Crystal & Symmetry & Case & Method & Remark & Result & experiment \\
\hline
BeZnGe2N4 & I-4 & at 1.5 GPa & HSE & - & calculated lowest direct band-gap energy E$_{dir}$ 3.874 eV & - \\
tetragonal ZrPd$_2$Au & I4/mmm & under 20 GPa & r2SCAN+SOC & - & mean atomic volume 15.3 A^3/atom & - \\
trigonal NaLiBe$_2$Sb$_2$ & P-3m1 & - & TASK & doubtful & electron band mass 0.38 mₑ & - \\
delafossite PdCoO2 & R-3m & +3.6% shear strain between [11-20] and [1-100] & r²SCAN & - & electron-phonon coupling constant λ 0.061; average distance an electron travels between collisions at 300 K 48.71 nm & - \\
trigonal Cd$_3$HgS$_3$Te & P3m1 & - & r²SCAN & without LO-TO splitting & top zone-centre optical mode 283 cm-1 & - \\
B19 TiAu & Pmma & - & r²SCAN & - & lattice parameter along the a axis 4.607 Å; b-axis lattice constant 2.961 Å; unit-cell parameter c 4.941 Å; mass per unit volume 12.06 g/cm3; average nearest-neighbour interatomic distance 2.831 Å; shortest bond length from Ti to its first coordination sphere 2.831 Å & a = 4.622, b = 2.914, c = 4.897 Å (orthorhombic Pmma, 5 K, neutron powder diffraction, on the paper's own axes) \\
orthorhombic Ni$_5$Sn & Cmmm & - & SevenNet-l3i5 (machine-learned potential) & - & mean atomic volume 12.2 A^3/atom & - \\
hexagonal Nb$_3$Ti$_3$Ge$_2$Si & P-62m & - & GGA-PBEsol & without LO-TO splitting & top zone-centre optical mode 488 cm-1 & - \\